Crystal & Symmetry & System & Theory & Remark & Result & measured \\
\hline
TiVSi$_4$ & Amm2 & -1.2% isotropic strain within the (010) plane & DFT (r2SCAN) & doubtful: the k-mesh, or the interpolation on it, may be too coarse & density of states N(E) averaged over approximately E$_F$ ± 0.2 eV 0.444 states/eV per atom & - \\
TaMoGeSi3 & Amm2 & - & DFT (LDA) & - & density of states N(E) averaged over approximately E$_F$ ± 0.2 eV 0.271 states/eV per atom & - \\
ZrHf2NbN4 & Cmmm & +2.4% uniaxial strain along [010] & DFT (PBE) & - & density of states N(E) averaged over approximately E$_F$ ± 0.2 eV 0.369 states/eV per atom; E(ε) − E(0) 10.22 meV atom⁻¹; uniaxial stress (tension positive) 11.50 GPa & - \\
InBNAs & P3m1 & - & revTPSS & - & density of states N(E) averaged over approximately E$_F$ ± 0.2 eV 0.383 states/eV per atom & - \\
WHfO$_4$ & Cmmm & - & DFT (LDA) & - & density of states N(E) averaged over approximately E$_F$ ± 0.2 eV 0.752 states/eV per atom & - \\
Mo2P3F3 & Cmmm & at 1.5 GPa & DFT (r2SCAN) & - & density of states N(E) averaged over approximately E$_F$ ± 0.2 eV 0.385 states/eV per atom & - \\
Co2SiGe & Pmc21 & - & DFT (PBEsol) & - & density of states N(E) averaged over approximately E$_F$ ± 0.2 eV 0.739 states/eV per atom & - \\
tetragonal Mn$_3$Ga & - & - & DFT (PBEsol) & - & density of states N(E) averaged over approximately E$_F$ ± 0.2 eV 0.869 states/eV per atom; mean Fermi velocity ⟨v$_F$⟩ 2.809 10⁵ m/s; electron spin polarization in an energy window around E$_F$ -49.38 %; highest spin magnetic moment among all atomic sites 2.496 Bohr magnetons & ordered moment 2 μB (powder, for Mn, neutron diffraction) \\
ReSSe & P-3m1 & - & rev-vdW-DF2 & - & density of states N(E) averaged over approximately E$_F$ ± 0.2 eV 0.627 states/eV per atom & - \\
W2NbGeSi5 & Cm & - & WC & - & density of states N(E) averaged over approximately E$_F$ ± 0.2 eV 0.267 states/eV per atom & - \\
NaCrWS$_4$ & P2/m & - & DFT (PBEsol) & - & density of states N(E) averaged over approximately E$_F$ ± 0.2 eV 0.264 states/eV per atom; electron spin polarization in an energy window around E$_F$ -42.57 %; highest spin magnetic moment among all atomic sites 2.363 Bohr magnetons & - \\
Mn$_2$AlB$_2$ MAB phase & - & - & DFT (LDA) & - & density of states N(E) averaged over approximately E$_F$ ± 0.2 eV 0.622 states/eV per atom; electron spin polarization in an energy window around E$_F$ 18.17 %; highest spin magnetic moment among all atomic sites 0.295 Bohr magnetons & ordered moment 0.71 μB (for Mn, at 1.6 K, by neutron diffraction) \\
HfSiCSn & Pmm2 & fixed GeSiCSn cell & DFT (PBE) & - & density of states N(E) averaged over approximately E$_F$ ± 0.2 eV 0.775 states/eV per atom; mean Fermi velocity ⟨v$_F$⟩ 3.059 10⁵ m/s & - \\
IrTe$_2$ & P-3m1 & - & rev-vdW-DF2 & - & density of states N(E) averaged over approximately E$_F$ ± 0.2 eV 0.665 states/eV per atom; mean Fermi velocity ⟨v$_F$⟩ 5.024 10⁵ m/s & - \\
MoZrN$_2$ & P6$_3$/mmc & fixed MoRuN$_2$ cell & LAK & doubtful & density of states N(E) averaged over approximately E$_F$ ± 0.2 eV 0.316 states/eV per atom & - \\
TiMo$_3$N$_2$ & Imm2 & shear strain of +2.25% between the [010] and [100] directions & DFT (r2SCAN) & - & density of states N(E) averaged over approximately E$_F$ ± 0.2 eV 0.343 states/eV per atom; E(ε) − E(0) 3.306 meV atom⁻¹; shearing stress 3.979 GPa & - \\